First-principles data

Mg2ZnO3 (P-3m1), point defect Ga_Zn, 1 out of 4 by PBE+D3 -> theoretical maximum bandgap in the neighbourhood of the Fermi energy 2.533 eV, theoretical E_gap (HOMO-LUMO) 0.000 eV
LaSO (Cmce) by MACE-MPA-0 (machine-learned potential) -> V/N 20 Å3/atom [expt.: volume 19.43 Å³/atom (diffraction)]
Fe3CoPdNi (Amm2) by r²SCAN (remark: doubtful: it relaxed to a cell whose proportions differ from the given one's by over 8%) -> D(E) averaged from about 0.4 eV below to about 0.4 eV above EF 0.754 states/eV per atom, spin polarization near EF -65.80 %, maximum spin magnetic moment on a single atom 3.162 μ_B
V2RuCoSi2 (Pmn2_1) by r²SCAN -> D(E) averaged from about 0.4 eV below to about 0.4 eV above EF 0.797 states/eV per atom
SnSi7Ge3C5 (Cm) by GGA-PBE (remark: doubtful: the cell and its end members may not have kept one structure) -> alloy formation enthalpy from the I-4m2 parent compounds SnSi7Ge8 and SnSi7C8 448.0 meV/atom
NbWCSi (Pmm2) by GGA-PBEsol -> D(E) averaged from about 0.4 eV below to about 0.4 eV above EF 0.438 states/eV per atom
ordered Mg0.5Zn0.5O(11-20) slab (P3m1), film 6.5 angstroms in thickness by SevenNet-0+D3(BJ) (machine-learned potential) -> specific surface energy 1.4 J/m^2
HfZrTi2O8 (C2) by GGA-PBEsol -> density 5.368 g/cm^3, mean nearest-neighbour distance 1.935 angstrom, length of lattice vector a 10.04 angstrom, b 5.520 angstrom, lattice constant c 5.511 angstrom, cell angle beta (conventional cell) 90.64 °
orthorhombic GeSe, two-dimensional crystal, layer count 3 by HSE -> theoretical energy gap 1.4 eV [expt.: GeSe (Pnma): band gap 1.26 eV (nanostructure, 4 layers, diffuse reflectance)]
ε-Ti2N (P42/mnm), (100) surface, 7.4 Å film by LDA -> D(E) averaged from about 0.2 eV below to about 0.2 eV above EF 1.229 states/eV per atom
2H-PbI2, two-dimensional crystal, layer count 3 by HSE06@PBE -> ionization potential (IP) 6.6 eV
FeSi-type RuSi (P213) by GGA-PBE -> theoretical maximum bandgap in the neighbourhood of the Fermi energy 0.252 eV, theoretical E_gap (HOMO-LUMO) 0.252 eV [expt.: band gap 0.26 eV (electrical transport)]
Fe5CoPt2Ni2 (Pmm2) by GGA-PBE -> D(E) averaged from about 0.4 eV below to about 0.4 eV above EF 0.863 states/eV per atom, spin polarization near EF -43.81 %, maximum spin magnetic moment on a single atom 2.834 μ_B
ordered Si0.375Ge0.625 (P-43m) by PET-OMat-S (machine-learned potential) -> V/N 22 Å3/atom
wurtzite CdS (P63mc), (11-20) surface, 8.3 Å film by PET-OMat-S (machine-learned potential) -> specific surface energy 0.3 J/m^2
Ni2GeSi (P21/m), (010) surface, 6.8 Å film by GGA-PBE -> mean nearest-neighbour distance 2.283 angstrom, film thickness measured between the outermost atomic centers 5.261 angstrom, shortest interatomic distance d_min 2.249 angstrom
GaB2N3(100) slab (Imm2), film 6.8 angstroms in thickness by HSE06@PBE -> EA 3.3 eV
Mg7La (P4/mmm), neutral point defect Mg_i, 64-atom simulation cell, +2% equibiaxial strain parallel to (001) by GGA-PBEsol -> maximum host-atom displacement 1.221 angstrom
BaSeO3 (P21/m), (010) surface, 5.6 Å film by GGA-PBEsol -> theoretical energy gap 4.4 eV
AlBN2(11-20) slab (P3m1), film 5.7 angstroms in thickness by HSE -> theoretical energy gap 3.5 eV
LaTiSi2 (Pmc2_1) by GGA-PBE -> length of lattice vector a 3.731 angstrom, b 6.298 angstrom, lattice constant c 7.234 angstrom
CaRh2 (Fd-3m) by r²SCAN+rVV10 -> D(E) averaged from about 0.4 eV below to about 0.4 eV above EF 0.894 states/eV per atom
Li2AgSb (Cmcm), (100) surface, 8.1 Å film by GGA-PBE -> specific surface energy 0.4 J/m^2
ordered Mg0.5Cd0.5Te(11-20) slab (P3m1), film 4.6 angstroms in thickness by WC -> EA 2.8 eV
orthorhombic BaBr2 (Pnma) by HSE06@PBE -> theoretical maximum bandgap in the neighbourhood of the Fermi energy 5.416 eV, theoretical E_gap (HOMO-LUMO) 5.416 eV
ordered Mg0.8Cd0.2O(010) slab (Immm), film 6.5 angstroms in thickness by PBE+D3 -> ionization potential (IP) 4.8 eV
ordered PdSn0.5Ge0.5 (Pmn2_1) by PET-OMAD-S (machine-learned potential) -> V/N 17 Å3/atom
3R-MoSe2 (R3m), sheet, 4 layers by HSE06@PBE (remark: doubtful: the step to a band edge, which was taken from another method's bands, may not hold here) -> theoretical energy gap 1.4 eV [expt.: MoSe2 (3-layer polytype, R3m): optical gap 1.4 eV (nanostructure, 2 layers, 4 K, photoluminescence)]
Nb4As3P (C2) by PET-MAD-S 1.6 (machine-learned potential) -> V/N 17 Å3/atom
ZrN(10-10) slab (P6_3/mmc), film 11.0 angstroms in thickness by GGA-PBEsol -> mean nearest-neighbour distance 2.230 angstrom, film thickness measured between the outermost atomic centers 9.598 angstrom, shortest interatomic distance d_min 2.186 angstrom
Al6Sb5P (Cm) by GGA-PBE -> incompressibility 54 GPa
Mg2HgZn2Te5 (Cm), neutral Mg-on-Te antisite (site 1 of 5), 30-atom cell, from the pure elements by GGA-PBE -> ΔEf 2.3 eV